Calculated properties

* CsAlSeTe in Fmmm, -1.5% uniaxial strain along [010]: PBE0@PBE calculated minimum direct energy gap 3.659 eV
* Hf₂SnSiO₈ in Imm2: HSE06@PBE calculated minimum direct energy gap 4.369 eV
* TiSiC₂ in R3m, -0.8% uniaxial strain parallel to [11-20]: GLLB-SC calculated minimum direct energy gap 2.453 eV
* tetragonal SrHfO3 in I4/mcm: GGA-PBEsol calculated minimum direct energy gap 4.092 eV [expt.: SrHfO3 (Pnma): band gap 6.1 eV (film, spectroscopic ellipsometry)]
* Ba3Al2TiO8 in Cm, +1% biaxial strain in the (001) plane: r²SCAN calculated minimum direct energy gap 2.863 eV
* LaLuY₂O₆ in I-42m: HSE03 calculated minimum direct energy gap 4.006 eV
* orthorhombic SnS in Pnma: GW (G0W0@PBE) calculated minimum direct energy gap 1.373 eV [expt.: smallest direct gap 1.28 eV (orthorhombic puckered-layer (Pmcn), 300 K, polarized reflection/transmission)]
* PbCdSeTe in R3m: HSE calculated minimum direct energy gap 1.341 eV
* WSSe in R3m: r2SCAN+D3(BJ) calculated minimum direct energy gap 1.834 eV [expt.: WSSe (alloy, P63/mmc): optical gap 1.77 eV (1 layer, micro-photoluminescence peak)]
* AlCdInO₄ in R3m: r²SCAN calculated minimum direct energy gap 1.657 eV
* Sc₃Ga₂AlN₆ in Cm: GGA-PBE calculated minimum direct energy gap 1.586 eV
* W₃MoO₁₂ in I4mm, under 6 GPa: r²SCAN calculated minimum direct energy gap 0.719 eV
* Ga₆AlAs₆Sb in Cm, under biaxial strain of +0.8% in the (001) plane: GGA-PBEsol calculated minimum direct energy gap 0.256 eV
* CdZnS₂ in Pm, +1.5% biaxial strain in (001), no Poisson relaxation: HSE06@PBE calculated minimum direct energy gap 2.342 eV
* tetragonal ZnF₂: PBE+U calculated minimum direct energy gap 3.538 eV [expt.: band gap 7.0 eV]
* InGaAl₂O₆ in R3, +1.6% uniaxial strain parallel to [0001]: WC calculated minimum direct energy gap 2.874 eV
* BaS2 in Cmce: PBE+D3(BJ) calculated minimum direct energy gap 2.043 eV
* w-AlN: PBE+D3(BJ) calculated minimum direct energy gap 4.029 eV [expt.: band gap 6.2 eV (2H, direct)]
* Sr3SnI8 in P3m1: LDA calculated minimum direct energy gap 1.986 eV
* HfZr₃O₈ in Amm2, -3% biaxial strain in (001), no Poisson relaxation: vdW-DF-cx calculated minimum direct energy gap 4.407 eV
* HfZrSi₂O₈ in I-4m2: GGA-PBE calculated minimum direct energy gap 5.206 eV
* GeSi₅N₈ in R-3m: mBJ calculated minimum direct energy gap 3.844 eV
* β-Zn₂P₂O₇ in C2/m: HSE06@PBE calculated minimum direct energy gap 6.116 eV
* HfS₂, ultrathin sheet: GGA-PBE calculated minimum direct energy gap 2.088 eV
* GeSe, ultrathin sheet, under an in-plane biaxial strain of -0.8%: PW91 calculated minimum direct energy gap 1.079 eV
* Hf₃SnO₈ in P4/mmm: GLLB-SC calculated minimum direct energy gap 3.690 eV
* Ca₂TiSnO₆ in P4/mmm: HSEsol calculated minimum direct energy gap 3.983 eV
* RbYCdN₂ in P-4m2: AM05 calculated minimum direct energy gap 1.256 eV
* cubic BiF₃: LDA calculated minimum direct energy gap 4.355 eV
* HgZn₂S₃ in P3m1, under biaxial strain of +1% in the (0001) plane: HSE06@PBE calculated minimum direct energy gap 1.360 eV
* Be2C in Fm-3m, +3% uniaxial strain along [110], other dimensions held: PW91 calculated minimum direct energy gap 3.822 eV
* GaScO₃ in Cm, under +3.6% shear between [001] and [010]: rev-vdW-DF2 calculated minimum direct energy gap 2.904 eV